Simulation summary

| formula | symmetry | system | theory | volume [Å³/atom] | expt. |
|---|---|---|---|---|---|
| PtPdSi<sub>2</sub> | Pmn2<sub>1</sub> | biaxially strained by +0.8% in the (001) plane | DFT-LDA | 14.7 | - |
| In<sub>3</sub>PSb<sub>2</sub> | P3m1 | - | DFT (PBE) | 33.5 | - |
| strontium hafnium ruthenium oxide (Sr2HfRuO6) | P4/mmm, No. 123 | under biaxial strain of -0.8% in the (100) plane | DFT (PBE) | 13.2 | - |
| Mg<sub>6</sub>Zn<sub>2</sub>Te<sub>7</sub>Se | Imm2 | - | DFT (PBEsol) | 25.1 | - |
| PtCuAl5 | Cm | - | SevenNet-l3i5 (machine-learned potential) | 15.3 | - |
| NaAuCl<sub>2</sub> | P3m1 | - | DFT (PBE) | 28.3 | - |
| anatase titanium(IV) oxide | I4<sub>1</sub>/amd | - | DFT-LDA | 11.0 | volume 11.37 Å³/atom (298 K, diffraction) |
| SbTaS<sub>4</sub> | P-6m2 | - | rev-vdW-DF2 | 21.0 | - |
| Cs<sub>3</sub>Bi (tricesium bismuthide) | P6<sub>3</sub>/mmc | - | DFT (PBEsol) | 51.7 | - |
| B1 calcium monoselenide | - | - | MS2 | 26.0 | - |
| HgTe (mercury(II) telluride) | F-43m | - | WC | 34.9 | volume 33.50 Å³/atom (diffraction) |
| full-Heusler LiRhGa<sub>2</sub> | - | - | rSCAN | 13.6 | volume 13.55 Å³/atom (diffraction) |
| CrTe<sub>2</sub> (chromium ditelluride) | Pa-3 | - | rev-vdW-DF2 | 23.7 | - |
| Al<sub>2</sub>O<sub>3</sub> (aluminum(III) oxide) | R3m | - | PET-OMAD-S (machine-learned potential) | 9.1 | Al2O3 (R-3c): volume 8.50 Å³/atom (diffraction) |
| WHf<sub>2</sub>SiO<sub>8</sub> | Imm2 | - | PET-OMat-S (machine-learned potential) | 11.4 | - |
| SnAl<sub>2</sub>ZrO<sub>6</sub> | R32 | at 4.5 GPa | DFT (PBEsol) | 10.0 | - |
| TlGaSb<sub>2</sub> | P4/mmm | - | DFT (PBEsol) | 25.8 | - |
| ordered PbS<sub>0.8</sub>Se<sub>0.2</sub> | C2/m | - | SevenNet-l3i5 (machine-learned potential) | 27.7 | - |
| RbLaTiNbO<sub>6</sub> | F-43m | - | DFT (PBEsol) | 12.5 | - |
| IrNi<sub>3</sub>Ge<sub>2</sub>Si<sub>2</sub> | Pm | biaxially strained by +3% in the (001) plane | revPBE | 14.2 | - |
| MgCd<sub>5</sub>O<sub>6</sub> | Cm | - | DFT (PBE) | 16.2 | - |
| PtCoOSe | R3m | biaxially strained by -1.2% in the (10-10) plane | PET-OMAD-S (machine-learned potential) | 13.2 | - |
| hexagonal-diamond Ge | P63/mmc | - | CHGNet 0.3.0 (machine-learned potential) | 23.8 | Ge (Fd-3m): volume 22.63 Å³/atom (298 K, diffraction) |
| PbHfO<sub>3</sub> (lead hafnium oxide) | R3m | biaxially strained by -1% in the (0001) plane | DFT (PBE) | 14.4 | unstrained PbHfO3 (Pbam): volume 13.97 Å³/atom (diffraction) |